DFT results

With r2SCAN meta-GGA, we obtain for monoclinic BeSO4 in Pc an ε_elec from r2SCAN of 2.30.
With LAK, we obtain for orthorhombic CsKP3 (cesium potassium phosphide) in Fmmm a crystal density of 2.68 g cm⁻³.
With r2SCAN meta-GGA, we obtain for tetragonal Na2FeOS in P4/mmm a crystal density of 3.27 g cm⁻³, a formation energy ΔE_cp relative to the most competing phases of 221 meV per atom and an atomisation energy per atom of 3.67 eV/atom.
Calculations on rhombohedral LiGe3SbTe5 in R3m with r2SCAN+rVV10 yield a bulk elastic modulus of 38 GPa.
With HSE06 hybrid DFT, we obtain for Cs3SbBr6 in Fm-3m a computed E_g of 3.57 eV.
With HSEsol, we obtain for rhombohedral KYS2 (potassium yttrium sulfide) in R-3m a computed E_g of 3.18 eV. In experiments on KYS2 (R-3m), the band gap is 4.01 eV (doped, band edge in photoluminescence excitation).
With r2SCAN meta-GGA, we obtain for PbSn(BO3)2 in P-31c a crystal density of 6.06 g cm⁻³, a formation energy ΔE_cp relative to the most competing phases of 1 meV per atom and an atomisation energy per atom of 5.70 eV/atom.
Calculations on cubic CuS (copper sulfide) in Fm-3m with DFT (PBE) yield a ΔE_f of -0.08 eV/atom. As measured, CuS (hexagonal, P63/mmc) has a formation enthalpy of -53 kJ/mol, or -0.275 eV/atom.
With HSE06 hybrid DFT, we obtain for monoclinic Rb2LiTaO4 (rubidium lithium tantalum oxide) in P2/c a computed smallest valence-to-conduction band separation at the same k-point of 5.44 eV.
With r2SCAN+rVV10, we obtain for tetragonal FrSrSb (francium strontium antimonide) in P4/nmm an average volume per atom of 48.0 Å3/atom.
Calculations on LaCo3H in R3m with r2SCAN meta-GGA (remark: the magnetic order is undecided) yield a maximum atomic magnetic moment μ_max of 1.95 μB, a saturation magnetisation μ_0M_s of 0.00 T, a Fermi-level spin polarization magnitude of 0.0 % and an energy of the lowest non-ferromagnetic order relative to the ferromagnetic state of -3.6 meV per magnetic atom.
Calculations on RbZn4Sb4 in Cmmm with r2SCAN+rVV10 yield a ΔE_f of -0.14 eV/atom.
With r2SCAN meta-GGA, we obtain for tetragonal SrPbI (strontium lead iodide) in P4/nmm a magnetization M of 0.00 μB per atom.
Calculations on L10 MnPd with r2SCAN meta-GGA yield an average volume per atom of 14.7 Å3/atom. In the lab, MnPd (P4/mmm) shows a volume of 14.84 Å³/atom (diffraction).
Calculations on perovskite ThTaN3 with DFT (PBE) yield a crystal density of 11.29 g cm⁻³, a formation energy ΔE_cp relative to the most competing phases of 229 meV per atom and an atomisation energy per atom of 7.27 eV/atom.
With DFT (PBE), we obtain for cubic LiZnSb a computed E_g of 0.45 eV.
Calculations on KGd(CO3)2 in C2/c with r2SCAN meta-GGA yield a ΔE_f of -2.29 eV/atom.
Calculations on skutterudite ThOs4As12 with r2SCAN meta-GGA yield an average volume per atom of 18.4 Å3/atom.
With r2SCAN meta-GGA, we obtain for orthorhombic intermetallic LaPdAl2 in Cmcm a ΔE_f of -0.78 eV/atom.
With r2SCAN meta-GGA, we obtain for orthorhombic Co5Ni2P (cobalt nickel phosphide) in Cmcm a crystal density of 8.52 g cm⁻³, a formation energy ΔE_cp relative to the most competing phases of 114 meV per atom, an atomisation energy per atom of 4.63 eV/atom and a N(E_F) of 0.74 per eV per atom.
With r2SCAN meta-GGA, we obtain for tetragonal Cs3AuCl2 (cesium gold chloride) in P4/mmm a ΔE_f of -1.61 eV/atom.
With r2SCAN meta-GGA, we obtain for KBiFeSbO6 in R3 a computed E_g of 1.71 eV.
With r2SCAN+rVV10, we obtain for monoclinic DyB3O6 in C2 an average volume per atom of 11.0 Å3/atom.
With r2SCAN meta-GGA, we obtain for tetragonal Co4Ni5H (cobalt nickel hydride) in I4/mmm a maximum atomic magnetic moment μ_max of 2.02 μB, a saturation magnetisation μ_0M_s of 1.27 T, a Fermi-level spin polarization magnitude of 64 % and an energy of the lowest non-ferromagnetic order relative to the ferromagnetic state of 42 meV per magnetic atom.
With r2SCAN+rVV10, we obtain for monoclinic IrSCl3 in Cm a crystal density of 4.70 g cm⁻³, a formation energy ΔE_cp relative to the most competing phases of 13 meV per atom and an atomisation energy per atom of 3.57 eV/atom.
With r2SCAN meta-GGA, we obtain for NaLi2Pt2Zn3 in R3m a bulk elastic modulus of 79 GPa.
Calculations on double perovskite Pb2ScSbO6 with r2SCAN meta-GGA yield a ΔE_f of -2.04 eV/atom.
Calculations on ScBr3 in R-3 with r2SCAN+rVV10 yield a ΔE_f of -1.95 eV/atom. Experimentally, ScBr3 (R-3) has a formation enthalpy of -1.925 eV/atom (298 K).
Calculations on SmBiPo in Pnma with r2SCAN+rVV10 yield a crystal density of 9.95 g cm⁻³ and a formation energy ΔE_cp relative to the most competing phases of 9 meV per atom.
Calculations on monoclinic RbPd3GeAs in C2/m with the learned potential PET-MAD, at its own relaxed structure and not DFT's yield an equilibrium volume predicted by a machine-learned interatomic potential of 21.91 Å3/atom, a MLIP formation energy of the MLIP-relaxed structure of -0.470 eV/atom and an energy above hull (E_hull) from relaxation with only a machine learning interatomic potential of 67 meV per atom.
With r2SCAN+rVV10, we obtain for orthorhombic VBr4 (vanadium bromide) in Cmmm a magnetization M of 0.20 μB per atom.
With r2SCAN meta-GGA, we obtain for triclinic Na2Fe3O6 (sodium iron oxide) in P-1 an average volume per atom of 11.5 Å3/atom.